First-principles data

When SnSiO4 [P2_1/c] is calculated with HSE06@PBE, the calculated energy band gap is 3.98 eV. We ran DFT-PBE on AlGaAs2 (aluminum gallium arsenide) [Ima2] and found that its mean atomic volume is 23.6 A^3/atom. When CdHg4S5 (cadmium mercury sulfide) [P3m1] is calculated with PET-OMat-S (machine-learned potential), the mean atomic volume is 26.8 A^3/atom. We ran DFT-PBE on intermetallic IrRh2Co9 [P-62m] ((0001) plane strained biaxially by +2.25%, remaining dimensions unchanged) and found that its ⟨dNN⟩ is 2.524 Å, its shortest Rh nearest-neighbour distance is 2.630 Å and its longest Rh bond length in the first coordination shell is 2.658 Å. When chalcopyrite CuGaSe2 [I-42d] is calculated with PET-MAD-S 1.6 (machine-learned potential), the arithmetic mean of the Voigt and Reuss shear moduli is 27.86 GPa, the Young's modulus (Voigt–Reuss–Hill average) is 72.96 GPa, the C11 is 86.89 GPa, the C12 is 52.27 GPa, the C13 is 52.58 GPa and the C33 is 85.64 GPa. When CdHg2Zn2Te5 [Imm2] (+2.25% uniaxial strain along [100]) is calculated with Stillinger-Weber (force field) (remark: without LO-TO splitting), the maximum zone-center phonon frequency (no LO-TO splitting) is 265 cm-1. Experiment gives SrRuO3 (Pnma) a volume of 12.08 Å³/atom (diffraction). When cubic SrRuO3 is calculated with DFT-PBEsol, the mean atomic volume is 12.0 A^3/atom. When TiZr3S2Se6 [Pm] is calculated with PBE+D3(BJ), the mean atomic volume is 22.9 A^3/atom. We ran PET-MAD-S 1.6 (machine-learned potential) on GaAl2Sb3 [P3m1] and found that its mean atomic volume is 29.3 A^3/atom. When SnSi2O6 [C2] (-2.4% biaxial strain in the (010) plane) is calculated with DFT-PBE, the calculated energy band gap is 3.34 eV. When ScB5N6 [P-62m] (cell parameters taken from AlB5N6) is calculated with rev-vdW-DF2 (remark: doubtful), the directionally averaged hole effective mass (harmonic mean) is 1.978 m₀. When WMoSe3Te [P3m1] is calculated with PBE+D3(BJ) (remark: without LO-TO splitting), the maximum zone-center phonon frequency (no LO-TO splitting) is 343 cm-1. We ran SevenNet-0 (machine-learned potential) on HfTa3C4 (hafnium tantalum carbide) [Pm-3m] (biaxially strained by +3% in the (111) plane) and found that its mean atomic volume is 11.8 A^3/atom. We ran DFT-PBEsol on Mg4SnSiO8 [P3m1] (cell parameters taken from Mg4GeSiO8) and found that its ⟨dNN⟩ is 1.843 Å and its mean distance between the tin site and the 4 closest atoms is 1.945 Å. When Ga3As2Sb [P3m1] is calculated with DFT-PBEsol, the compression modulus is 62 GPa. We ran MACE-MPA-0 (machine-learned potential) on intermetallic AuCuAl4 [Cccm] and found that its heat of formation is -0.19 eV/atom. We ran HSEsol on VWO5 (vanadium tungsten oxide) [Cc] and found that its maximum spin magnetic moment on a single atom is 1.050 Bohr magnetons. When HfSnS4 (hafnium tin sulfide) [P-3m1] (+1.6% uniaxial deformation along [11-20]) is calculated with r²SCAN+D3(BJ), the ⟨ε⊥⟩ is -0.356 %. We ran DFT (LDA) on α-Bi2Pd [C2/m] (started as C2/m) and found that its electronic DOS in a window of about ±0.2 eV centered on the Fermi energy is 0.370 states/eV per atom. We ran revPBE on Ti8C5 (titanium carbide) [R-3m] (external pressure of 12 GPa) and found that its electronic DOS in a window of about ±0.4 eV centered on the Fermi energy is 0.478 states/eV per atom. When Sr3VO4 [Pm-3m] is calculated with DFT-PBEsol, the effective mass of electrons is 1.48 m₀. When In2O3 [Pbcn] is calculated with optB88-vdW (remark: doubtful: it includes the strain energy of another functional's geometry), the energy difference ΔE with respect to the Ia-3 phase is 32.89 meV per atom. We ran WC on PbZnSSe [Pmm2] and found that its effective mass of electrons is 0.32 m₀. In experiments on Ge (Fd-3m), the volume is 22.63 Å³/atom (298 K, diffraction). When 2H-Ge is calculated with DFT (LDA), the mean atomic volume is 22.7 A^3/atom.